| Crystal | Space group | Case | Method | Remark | Volume [Å³/atom] | measured |
|---|---|---|---|---|---|---|
| SrCsBr3 | P1 | at 2 GPa | DFT (PBE) | - | 39.8 | - |
| Mn2PCl | R-3m | - | DFT (PBE) | - | 17.9 | - |
| AlIn2As3 | P3m1 | -3% strain applied along the [1-100] axis | PET-MAD-S 1.6 (machine-learned potential) | - | 26.1 | - |
| VNiAgO4 | Pnma | - | PBE+U | - | 12.2 | - |
| stannite-type ZnCu2GeSe4 | - | - | PET-OMat-S (machine-learned potential) | - | 22.5 | volume 21.73 Å³/atom (diffraction) |
| HfTiCN | R3m | - | PET-OMAD-S (machine-learned potential) | - | 10.7 | - |
| SiSn | P-3m1 | - | GFN1-xTB (tight binding) | - | 26.4 | - |
| Ge | P43212 | - | DFT (PBEsol) | - | 20.4 | volume 20.45 Å³/atom (diffraction) |
| TiZrSr2O6 | Fm-3m | - | rigid-ion Morse (force field) | - | 13.1 | - |
| chalcopyrite InCuSe2 | - | -1% strain applied along the [001] axis | DFT (r2SCAN) | - | 24.5 | unstrained InCuSe2 (I-42d): volume 24.29 Å³/atom (diffraction) |
| Zn2HfSnO6 | R3 | -1% uniaxial strain along [0001] | SevenNet-l3i5 (machine-learned potential) | - | 11.8 | - |
| Ti2SrBaO6 | R3m | - | rigid-ion Morse (force field) | doubtful | 12.5 | - |
| Pt2Ni3Ge2Si3 | P3m1 | at 6 GPa | DFT (r2SCAN) | - | 14.5 | - |
| ReWO6 | P4/mmm | ε_biax = +0.75% in the (001) plane | DFT (PBE) | - | 13.9 | - |
| RbLaMgO3 | Imm2 | at 2 GPa | DFT (PBEsol) | - | 15.5 | - |
| AgK2F4 | I4/mmm | - | DFT (PBEsol) | - | 17.4 | AgK2F4 (Cmce): volume 17.95 Å³/atom (200 K, diffraction) |
| Au3PdCu4Sn4 | Amm2 | - | SevenNet-l3i5 (machine-learned potential) | - | 18.4 | - |
| Ba4PbTi5O15 | P4/mmm | -0.5% uniaxial strain along [110] | DFT (r2SCAN) | - | 12.6 | - |
| Cu3AgO2 | Cmce | ε_biax = -1% in the (001) plane | PET-OMAD-S (machine-learned potential) | - | 13.8 | - |
| Mn3Ni3AsP2 | P-6 | -2.4% biaxial strain in the (0001) plane | DFT (PBEsol) | - | 11.2 | - |
| delafossite YCuO2 | R-3m | - | PET-OMAD-S+D3(BJ) (machine-learned potential) | - | 14.8 | - |
| MgGeO3 | P4mm | - | PBE+D3(BJ) | - | 11.4 | MgGeO3 (C2/c): volume 10.88 Å³/atom (293 K, diffraction) |
| Ti3Hf3N4O6 | Cm | - | DFT (PBEsol) | - | 12.5 | - |
| K2Te | Fm-3m | at 3 GPa | PET-OMAD-S (machine-learned potential) | - | 37.8 | K2Te (Fm-3m) at ambient pressure: volume 46.50 Å³/atom (diffraction) |